We ran PET-OMat-S (machine-learned potential) on rhombohedral C$_2$CrTi (R$\bar{3}$m) and found that its volume is 9.3 Å³ per atom. When D022 TaAl3 (I4/mmm) is calculated with MACE-MPA-0 (machine-learned potential), the volume is 15.3 Å³ per atom. In the lab, it shows a volume of 15.75 Å³/atom (293 K, diffraction). When cubic AlLiSi (F$\bar{4}$3m) is calculated with DFT (LDA), the volume is 16.6 Å³ per atom. In the lab, AlLiSi (F-43m) shows a volume of 17.38 Å³/atom (diffraction). We ran SCAN on NaNbN2 (R-3m) and found that its volume is 11.8 Å³ per atom. We ran PET-OMat-S (machine-learned potential) on cubic CdSe (Fm$\bar{3}$m) and found that its volume is 23.7 Å³ per atom. As measured, CdSe (P63mc) has a volume of 28.05 Å³/atom (diffraction). When tetragonal S$_4$SrW (I4$_1$/a) is calculated with PET-OMAD-S (machine-learned potential), the volume is 25.1 Å³ per atom. When cubic MoZr (Pm$\bar{3}$m) is calculated with optB88-vdW, the volume is 18.5 Å³ per atom. When trigonal AgCuRu (P3m1) is calculated with DFT (LDA), the volume is 13.5 Å³ per atom. When VNbCN (P3m1) is calculated with DFT (r2SCAN), the volume is 9.8 Å³ per atom. We ran Stillinger-Weber (force field) on zinc blende SeZn (F$\bar{4}$3m) ((111) biaxial strain, ε = -1%) and found that its volume is 22.5 Å³ per atom. Measurements on unstrained SeZn (F-43m) find a volume of 22.55 Å³/atom (diffraction). When rhombohedral CSVW (R3m) is calculated with DFT-PBE, the volume is 12.4 Å³ per atom. We ran DFT (LDA) on wurtzite GaP and found that its volume is 20.1 Å³ per atom. Measurements on GaP (F-43m) find a volume of 20.24 Å³/atom (diffraction). We ran DFT (r2SCAN) on Tl3VSe4 (I-43m) and found that its volume is 29.9 Å³ per atom. When B1 CaTe (pressure: 1.5 GPa) is calculated with rev-vdW-DF2, the volume is 30.7 Å³ per atom. In experiments on CaTe (Fm-3m) at ambient pressure, the volume is 31.93 Å³/atom (diffraction). We ran DFT-PBE on orthorhombic ordered Si$_{0.5}$Ge$_{0.5}$ (Pmma) and found that its volume is 22.1 Å³ per atom. We ran DFT-PBE on cubic BAs (F-43m) (+1.2% biaxial strain in the (111) plane) and found that its volume is 14.3 Å³ per atom. Experiment gives unstrained BAs (F-43m) a volume of 13.63 Å³/atom (diffraction). When HfTi2C3 (P-3m1) is calculated with DFT-PBEsol, the volume is 10.7 Å³ per atom. We ran AM05 on hcp La and found that its volume is 35.1 Å³ per atom. In experiments on La (Fm-3m), the volume is 37.13 Å³/atom (diffraction). We ran DFT-PBEsol on γ-H$_2$V (Fm$\bar{3}$m) ((001) biaxial strain, ε = -1%) and found that its volume is 5.9 Å³ per atom. In the lab, unstrained H2V (Fm-3m) shows a volume of 6.49 Å³/atom (diffraction). When tetragonal BInN$_2$ (P$\bar{4}$m2) ((110) biaxial strain, ε = -0.5%) is calculated with DFT-PBEsol, the volume is 9.8 Å³ per atom. When perovskite-type YRh3B (Pm-3m) is calculated with DFT-PBE, the volume is 14.9 Å³ per atom. Experiment gives YRh3B (Pm-3m) a volume of 14.44 Å³/atom (diffraction). We ran DFT-PBEsol on rock salt IRb (Fm$\bar{3}$m) (pressure: 1 GPa) and found that its volume is 45.1 Å³ per atom. In the lab, IRb (Fm-3m) at ambient pressure shows a volume of 49.21 Å³/atom (diffraction). When D022 Al$_3$V is calculated with DFT-PBEsol, the volume is 14.4 Å³ per atom. When trigonal GeMgN$_2$ (P3m1) is calculated with DFT-PBEsol, the volume is 12.0 Å³ per atom. When B2 CaTl is calculated with PET-OMAD-S (machine-learned potential), the volume is 28.0 Å³ per atom. Measurements on CaTl (Pm-3m) find a volume of 28.47 Å³/atom (diffraction). When face-centered cubic Ti ((111) biaxial strain, ε = +1.6%) is calculated with DFT (r2SCAN), the volume is 17.7 Å³ per atom. In the lab, unstrained Ti (P63/mmc) shows a volume of 17.66 Å³/atom (diffraction). When Hf2TaC2N (P-3m1) is calculated with DFT (LDA), the volume is 11.2 Å³ per atom. We ran DFT-PBE on rock salt SSr (pressure: 6 GPa) and found that its volume is 25.1 Å³ per atom. In the lab, SSr (Fm-3m) at ambient pressure shows a volume of 27.26 Å³/atom (diffraction). When Cu (Fm-3m) (at 1.5 GPa) is calculated with MEAM (force field), the volume is 11.7 Å³ per atom. In the lab, Cu (Fm-3m) at ambient pressure shows a volume of 11.58 Å³/atom (diffraction). We ran PET-OMAD-S+D3(BJ) (machine-learned potential) on tetragonal AsB$_2$Sb (P$\bar{4}$m2) ((001) biaxial strain, ε = -0.75%) and found that its volume is 15.1 Å³ per atom. When AgCu2Sn (P-6m2) is calculated with rev-vdW-DF2, the volume is 18.6 Å³ per atom. When cubic RuSiW (F$\bar{4}$3m) is calculated with DFT (r2SCAN), the volume is 16.2 Å³ per atom.